DFT results

At the DFT (LDA) level, Ca1 Nb2 O6 (#60) (+1.5% biaxial strain in the (001) plane) shows a theoretical Eg (direct) of 3.818 eV.

According to DFT-HSE06, t-BaSnF4 (-2.4% biaxial strain in the (001) plane) has a theoretical Eg (direct) of 4.596 eV.

At the PBE+D3(BJ) level, Na3 O3 Sb1 (#217) shows a theoretical Eg (direct) of 3.126 eV.

At the GW (G0W0 from PBE) level, Al2B2N3P (Pmm2) (at 2 GPa) shows a theoretical Eg (direct) of 2.889 eV.

According to GW (G0W0 from PBE), O4 Si1 Sn1 (#65) has a theoretical Eg (direct) of 4.192 eV.

At the DFT-r2SCAN level, Ge1 Si3 (#160) (+2% biaxial strain in the (0001) plane) shows a theoretical Eg (direct) of 0.955 eV.

At the MS2 level, Al1 Ga1 N2 (#123) shows a theoretical Eg (direct) of 2.183 eV.

At the DFT-PBE level, trigonal Se (P3221) (-1% biaxial strain in the (11-20) plane) shows a theoretical Eg (direct) of 0.552 eV. Experiment gives unstrained Se (P3221) a smallest direct gap of 1.95 eV (at an unstated temperature).

According to vdW-DF-cx, Mg1 O3 Zn2 (#44) has a theoretical Eg (direct) of 1.571 eV. Measurements on Mg1 O3 Zn2 (alloy, P63mc) find a band gap of 3.99 eV (film, optical transmission).

According to HSE06@PBE, Cl6 Cs1 Pt1 Rb1 (#216) (at 6 GPa) has a theoretical Eg (direct) of 2.837 eV.

According to HSE06@PBE, low cristobalite (SiO2) has a theoretical Eg (direct) of 7.326 eV. In experiments on SiO2 (P42/mnm), the optical gap is 8.75 eV (single crystal, 290 K, optical absorption threshold).

According to GW (G0W0 from PBE), Al3 As1 P1 Sb1 (#156) (-1.5% biaxial strain in the (0001) plane) has a theoretical Eg (direct) of 1.332 eV.

According to r2SCAN+D3(BJ), Cu1 La1 O1 Se1 (#129) (-2.4% biaxial strain in the (001) plane) has a theoretical Eg (direct) of 1.899 eV. As measured, unstrained Cu1 La1 O1 Se1 (P4/nmm) has a band gap of 2.8 eV (direct).

According to HSE06@PBE, Hg1 Pb1 Te3 Zn1 (#44) has a theoretical Eg (direct) of 1.350 eV.

According to DFT-HSE06, Cd1 Se2 Zn1 (#115) has a theoretical Eg (direct) of 2.037 eV. Experiment gives Cd1 Se2 Zn1 (alloy, F-43m) a band gap of 2.1 eV (experimental value quoted from Adachi's 2009 compilation).

According to vdW-DF-C09, CuAlTe2 (I-42d) has a theoretical Eg (direct) of 1.213 eV. As measured, CuAlTe2 (I-42d) has a band gap of 2.06 eV.

At the GFN1-xTB (tight binding) level, C4 Ge1 Si3 (#156) (at 5 GPa) shows a theoretical Eg (direct) of 2.362 eV.

At the GW (G0W0 from PBE) level, rhombohedral perovskite KNbO3 shows a theoretical Eg (direct) of 4.332 eV.

At the HSE06@PBE level, Cs2TaNbO6 (Pmm2) (-3.6% biaxial strain in the (001) plane, other dimensions held) shows a theoretical Eg (direct) of 4.297 eV.

According to DFT-PBEsol, zinc-blende SiGe (F-43m) has a theoretical Eg (direct) of 1.576 eV.

At the GW (G0W0 from LDA) level, rock-salt KCl (Fm-3m) (at 1 GPa) shows a theoretical Eg (direct) of 8.260 eV. In experiments on KCl (Fm-3m) at ambient pressure, the optical gap is 7.8 eV (lowest absorption peak).

According to DFT-PBE, CaF2 (Fm-3m) has a theoretical Eg (direct) of 7.445 eV. When it is measured, the smallest direct gap is 12.1 eV (far-UV reflectance).

According to DFT-HSE06, CuSn2SbCl8 (P4mm) has a theoretical Eg (direct) of 1.274 eV.

According to DFT-HSE06, Hf1 O8 Si2 Ti1 (#119) (on the lattice of HfZrSi2O8) has a theoretical Eg (direct) of 3.949 eV.